DFT results

Al2CuNi2 (P3m1) was studied in EAM (force field) (remark: without LO-TO splitting), where its ω_max(Γ) equals 320 1/cm.
Within PBEsol, rock-salt ScS (Fm-3m) (remark: without LO-TO splitting) is found to have an ω_max(Γ) of 328 1/cm.
YHF (F-43m) was studied in r2SCAN (remark: without LO-TO splitting), where its ω_max(Γ) equals 969 1/cm.
c-BP was studied in PBEsol (remark: without LO-TO splitting), where its ω_max(Γ) equals 810 1/cm. As measured, it has a highest zone-centre phonon of 794 cm⁻¹ (zinc blende, 300 K, Raman scattering).
Within PBEsol, CoMgO2 (P3m1) (remark: not the ground state; without LO-TO splitting) is found to have an ω_max(Γ) of 561 1/cm.
AlGa2P3 (P3m1) was studied in PBEsol (remark: without LO-TO splitting), where its ω_max(Γ) equals 439 1/cm.
Within PET-OMat-S (machine-learned potential), WV8Ta3 (R3m) (remark: without LO-TO splitting) is found to have an ω_max(Γ) of 382 1/cm.
TiVO4 (I-4m2) was studied in CHGNet 0.3.0 (machine-learned potential) (remark: without LO-TO splitting), where its ω_max(Γ) equals 471 1/cm.
Within rVV10, hexagonal WS2 (-1.5% isotropic strain within the (0001) plane) (remark: without LO-TO splitting) is found to have an ω_max(Γ) of 425 1/cm. In experiments on WS2 (P63/mmc), the highest zone-centre phonon is 438 cm⁻¹ (at 300 K, by infrared reflectance, on a pressed pellet).
3C-SiC (uniaxial [001] strain of -1.2%) was studied in EDIP (force field) (remark: without LO-TO splitting), where its ω_max(Γ) equals 1109 1/cm. As measured, unstrained SiC (3C (zinc blende), F-43m) has a highest zone-centre phonon of 797.5 cm⁻¹ (292 K, FTIR reflectance).
cubic PbCsCl3 was studied in PBE (remark: without LO-TO splitting), where its ω_max(Γ) equals 103 1/cm.
Within MACE-MPA-0 (machine-learned potential), NiSi3P4 (I-42m) (at 6 GPa) (remark: without LO-TO splitting) is found to have an ω_max(Γ) of 448 1/cm.
Co4VTa (F-43m) was studied in MACE-MPA-0 (machine-learned potential) (remark: without LO-TO splitting), where its ω_max(Γ) equals 344 1/cm.
Within GFN1-xTB (tight binding), Al3InP4 (P-43m) (+0.5% uniaxial strain along [001]) (remark: without LO-TO splitting) is found to have an ω_max(Γ) of 360 1/cm.
Within PET-OMAD-S (machine-learned potential), Mg2STe (P3m1) ((11-20) in-plane biaxial strain of +2.4%, no out-of-plane cell relaxation) (remark: without LO-TO splitting) is found to have an ω_max(Γ) of 314 1/cm.
Within GFN1-xTB (tight binding), a two-dimensional structure of WSSe (remark: without LO-TO splitting) is found to have an ω_max(Γ) of 422 1/cm.
Ga4InP5 (I-4) was studied in MACE-MPA-0 (machine-learned potential) (remark: without LO-TO splitting), where its ω_max(Γ) equals 349 1/cm.
Within PET-OMat-S (machine-learned potential), InScN2 (P4/mmm) (remark: without LO-TO splitting) is found to have an ω_max(Γ) of 499 1/cm.
Within PBEsol, ZnGeN2 (P3m1) (remark: without LO-TO splitting) is found to have an ω_max(Γ) of 764 1/cm. Measurements on ZnGeN2 (Pna21) find a highest zone-centre phonon of 785.9 cm⁻¹ (single crystal, polarized micro-Raman).
Within PBEsol, CuAu-type GaInAs2 (external pressure of 3 GPa) (remark: without LO-TO splitting) is found to have an ω_max(Γ) of 256 1/cm.
Within PBEsol, ZrHfO4 (P-4m2) (remark: without LO-TO splitting) is found to have an ω_max(Γ) of 665 1/cm.
Within PBEsol, Li2ClBr (P3m1) (+2% isotropic strain within the (0001) plane) (remark: without LO-TO splitting) is found to have an ω_max(Γ) of 351 1/cm.
Within PET-OMat-S (machine-learned potential), Ni3Pt2Co3 (P4mm) (remark: without LO-TO splitting) is found to have an ω_max(Γ) of 239 1/cm.
Within PET-OMAD-S (machine-learned potential), SiGe (P63mc) (-3% isotropic strain within the (11-20) plane) (remark: without LO-TO splitting) is found to have an ω_max(Γ) of 497 1/cm. When Si0.5Ge0.5 (diamond-type random alloy, Fd-3m) is measured, the highest zone-centre phonon is 490 cm⁻¹ (film, 300 K, Raman scattering).